Simulation summary

[PBE] NiV3C3 (Cmcm): volume = 8.7 Å³ per atom
[PBEsol] ordered Cd0.5Hg0.5O (P4/mmm): volume = 13.7 Å³ per atom [experiment: Cd0.5Hg0.5O (C2/m): volume = 15.04 Å³/atom (diffraction)]
[PBEsol] AgCuBr2 (R3m): volume = 25.1 Å³ per atom
[MACE-MPA-0+D3(BJ) (machine-learned potential)] ZrHfGe2O8 (I-4), +0.8% (001) biaxial strain: volume = 10.6 Å³ per atom
[CHGNet 0.3.0 (machine-learned potential)] ordered Ca0.5Sr0.5O2 (I422): volume = 12.6 Å³ per atom
[PBEsol] FeCoTe2 (Imm2), +1.2% biaxial strain in the (001) plane: volume = 17.4 Å³ per atom
[PBE+D3] K2SeBr6 (Fm-3m): volume = 32.3 Å³ per atom [experiment: volume = 30.91 Å³/atom (diffraction)]
[rigid-ion Morse (force field)] Zr2SrBaO6 (Amm2), -3% (010) biaxial strain (remark: doubtful): volume = 14.0 Å³ per atom
[PBE] pyrochlore Y2Hf2O7 (Fd-3m), +1% uniaxial strain along [110]: volume = 13.2 Å³ per atom
[PBE+D3(BJ)] tetragonal BiOI (P4/nmm): volume = 24.3 Å³ per atom [experiment: volume = 24.16 Å³/atom (diffraction)]
[SevenNet-0 (machine-learned potential)] ordered GaP0.5Sb0.5 (P3m1), -2% (0001) biaxial strain: volume = 24.2 Å³ per atom
[GFN1-xTB (tight binding)] ordered Sn0.75Si0.25 (P3m1), -2% (0001) biaxial strain: volume = 30.2 Å³ per atom
[MACE-MPA-0 (machine-learned potential)] Ti2Zr2CN3 (R-3m), -0.75% (0001) biaxial strain: volume = 11.0 Å³ per atom
[PBEsol] Ga5C3N (P63mc): volume = 12.1 Å³ per atom
[r²SCAN] CoPdSi (P-62m): volume = 12.3 Å³ per atom
[Stillinger-Weber (force field)] Cd4SSe2Te (Pm): volume = 28.4 Å³ per atom
[PBEsol] MoZrN2 (P-6m2), +3% (0001) biaxial strain: volume = 11.4 Å³ per atom
[PBEsol] Mo4NbY (F-43m): volume = 17.9 Å³ per atom
[PBE] YLiTe2 (R3m): volume = 37.5 Å³ per atom
[SevenNet-0 (machine-learned potential)] SnCoAg2S4 (I-42m): volume = 22.6 Å³ per atom
[PBE] CoZrHfP (P21/m): volume = 16.4 Å³ per atom
[PET-OMAD-S (machine-learned potential)] Ta2O5 (I4/mmm), at 4.5 GPa: volume = 18.3 Å³ per atom [experiment: Ta2O5 (Pmmm) at ambient pressure: volume = 12.73 Å³/atom (diffraction)]
[revPBE+D3(BJ)] Ba2SbI (P4/mmm), +1.6% (001) biaxial strain: volume = 45.0 Å³ per atom
[MACE-MPA-0 (machine-learned potential)] Li4Mg2SiGeO8 (Pm): volume = 11.0 Å³ per atom